r²SCAN+rVV10 run on delafossite PtCoO2(01-12) deposited on orthorhombic PbZrO3(001) finished: minimum distance across the interface d_min = 1.98 angstrom, dipole-induced potential shift at the interface = 1.26 eV
r2SCAN meta-GGA run on film of NbRe on a-Al2O3 (remark: a learned potential made the glass; this method failed a lab check: effective work function on HfO₂) finished: Φ_m,eff = 3.85 eV
r2SCAN meta-GGA run on cubic ZrCu2Zn [Fm-3m] finished: average volume per atom = 14.6 Å³/atom; vs experiment: volume 14.75 Å³/atom (diffraction)
r²SCAN+rVV10 run on bcc Na(110) deposited on hexagonal Zn(10-10), coincidence cell 4 finished: ideal work of separation = 0.984 J m-2, minimum distance across the interface d_min = 2.88 angstrom, contact potential difference (CPD) = -1.39 eV
r²SCAN+rVV10 run on hexagonal Re(0001) deposited on rhombohedral AgScO2(11-20), coincidence cell 4 (remark: this method failed a lab check: work of separation) finished: ideal work of separation = 2.13 J m-2
r²SCAN+rVV10 with HSE06 band edges run on cubic YN(100)/cubic ZnSe(100) finished: valence-band edge of YN above that of ZnSe = -0.138 eV, conduction-band edge of YN above that of ZnSe = -1.41 eV
r²SCAN+rVV10 run on hexagonal SrAg5(11-21) deposited on CsCl-type HoHg(100) finished: ideal work of separation = 2.29 J m-2, minimum distance across the interface d_min = 2.81 angstrom, contact potential difference (CPD) = 0.233 eV
r²SCAN+rVV10 with HSE06 band edges run on monoclinic ZnV2O6(001)/TiO2(101) [P4_2/mnm] finished: valence-band edge of ZnV2O6 above that of TiO2 = -1.18 eV, conduction-band edge of ZnV2O6 above that of TiO2 = -0.971 eV